Calculated properties

Task: estimate the PBE result for hexagonal potassium sodium sulfide K5NaS3 in #189 (remark: without LO-TO splitting).
Answer: highest zone-center phonon 276 cm⁻¹

Q: What does PET-MAD-S 1.6 (machine-learned potential) give for tetragonal barium cadmium bismuth fluoride BaCdBiF in #129 (uniaxial strain ∥ [001]: +1%) (remark: without LO-TO splitting)?
A: The highest zone-center phonon is 214 cm⁻¹.

Q: What does rigid-ion Morse (force field) give for BaAl2SnO6 in R32 (remark: without LO-TO splitting)?
A: The highest zone-center phonon is 847 cm⁻¹.

Q: What does PBEsol give for cinnabar-type HgSe in P3121 (remark: without LO-TO splitting)?
A: The highest zone-center phonon is 210 cm⁻¹.
Measurements on HgSe (F-43m) find a highest zone-centre phonon of 133 cm⁻¹ (90 K, Raman scattering).

Task: estimate the PBE result for Sn2BiNbO6 in P4/mmm (remark: without LO-TO splitting).
Answer: highest zone-center phonon 680 cm⁻¹

Q: What does PET-MAD-S 1.6 (machine-learned potential) give for AlBN2 in R3m (+1% biaxial strain in the (0001) plane) (remark: without LO-TO splitting)?
A: The highest zone-center phonon is 1047 cm⁻¹.

Task: estimate the PET-MAD-S 1.6 (machine-learned potential) result for NaAgBr2 in P3m1 (remark: without LO-TO splitting).
Answer: highest zone-center phonon 206 cm⁻¹

Task: estimate the MACE-MPA-0 (machine-learned potential) result for trigonal indium gallium aluminum oxide InGaAl2O6 in #164 (remark: without LO-TO splitting).
Answer: highest zone-center phonon 704 cm⁻¹

Q: What does rigid-ion Morse (force field) give for argutite (GeO2) (+1.6% isotropic strain within the (001) plane) (remark: without LO-TO splitting)?
A: The highest zone-center phonon is 943 cm⁻¹.
Experiment gives unstrained GeO2 (rutile, P42/mnm) a highest zone-centre phonon of 870 cm⁻¹ (single crystal, nonpolarized backscattering Raman).

Task: estimate the PET-OMat-S (machine-learned potential) result for hexagonal MgCo6Ge3Si3 in #187 (remark: without LO-TO splitting).
Answer: highest zone-center phonon 439 cm⁻¹

Task: estimate the SevenNet-0 (machine-learned potential) result for PbSi4Ge5 in I-4m2 (remark: without LO-TO splitting).
Answer: highest zone-center phonon 343 cm⁻¹

Q: What does PBEsol give for Zn2SSe in P3m1 (remark: without LO-TO splitting)?
A: The highest zone-center phonon is 331 cm⁻¹.

Task: estimate the PBE result for KBiS2 in R-3m (remark: without LO-TO splitting).
Answer: highest zone-center phonon 244 cm⁻¹

Task: estimate the PBEsol result for tetragonal BaCdAsF in #129 (lattice parameters set to BaCdPF values) (remark: without LO-TO splitting).
Answer: highest zone-center phonon 265 cm⁻¹

Q: What does PBE give for hexagonal molybdenum nitride MoN in #186 (under 8 GPa) (remark: without LO-TO splitting)?
A: The highest zone-center phonon is 725 cm⁻¹.

Task: estimate the PBE result for trigonal gallium aluminum antimonide GaAlSb2 in #156 (remark: without LO-TO splitting).
Answer: highest zone-center phonon 306 cm⁻¹